Computed values

formula  space group  functional  cell volume per atom [Å3/atom]  experiment
ordered Si0.5Sn0.5  No. 160  PBEsol  27  -
Mo (molybdenum)  No. 229  PBEsol  15  volume = 15.58 Å³/atom (diffraction)